HSE06 run on tetragonal Cu₂InGaTe₄ (I4̄2m) finished: calculated minimum direct band gap = 0.818 eV [experimental value: Cu2InGaTe4 (alloy, I-42d): band gap = 1.27 eV (film, optical absorption)]
HSE06 run on MgP4 (P21/c), at 2.5 GPa finished: calculated minimum direct band gap = 1.228 eV
rVV10 run on monoclinic CuAlS₂ (copper aluminum disulfide) (Pm), at 0.5 GPa finished: calculated minimum direct band gap = 1.176 eV [experimental value: CuAlS2 (I-42d) at ambient pressure: band gap = 3.49 eV (300 K, optical)]
B3PW91 run on trigonal GeSi₂ (P3̄m1), at 1.5 GPa finished: calculated minimum direct band gap = 2.444 eV
B1WC run on orthorhombic GeSi₇ (Pmm2) finished: calculated minimum direct band gap = 1.363 eV
evGW0@r2SCAN run on triclinic Ca₄HfGe₃O₁₂ (P1̄) finished: calculated minimum direct band gap = 5.868 eV
PBEsol run on orthorhombic TaNbAs₂O₁₀ (Amm2) finished: calculated minimum direct band gap = 3.299 eV
r2SCAN run on NaScTe2 (P-3m1) finished: calculated minimum direct band gap = 1.555 eV
HSE06 run on monoclinic Al₈P₃As₄Sb (Pm) finished: calculated minimum direct band gap = 1.405 eV
HSE06 run on rhombohedral Cd₂Zn₃Se₃Te₂ (R3m), +1% biaxial strain parallel to (112̄0) finished: calculated minimum direct band gap = 0.812 eV, E(ε) − E(0) = 1.611 meV per atom, half-trace of the in-plane stress tensor (compression negative) = 0.916 GPa
PBEsol run on HP3-silicon disulfide, +2.25% axial strain in the [110] direction finished: calculated minimum direct band gap = 3.082 eV
HSEsol run on cubic CsRbKSb (F4̄3m) finished: calculated minimum direct band gap = 1.608 eV
LAK run on triclinic GePb₂Si₂C₄Sn (P1), -0.5% axial strain in the [001] direction finished: calculated minimum direct band gap = 1.025 eV
MS-B86bl run on CsRb2Ir3S6 (Cm), +2% biaxial strain in the (001) plane finished: calculated minimum direct band gap = 1.633 eV
evGW0@r2SCAN run on Bi3O4Br (P4/mmm) finished: calculated minimum direct band gap = 2.475 eV, median energy of optical excitations = 6.859 eV
HSE06 run on MgGeN2 (R3m), +1% biaxial strain in the (10-10) plane finished: calculated minimum direct band gap = 1.362 eV [experimental value: MgGeN2 (Pna21): band gap = 4.28 eV (film, optical transmittance)]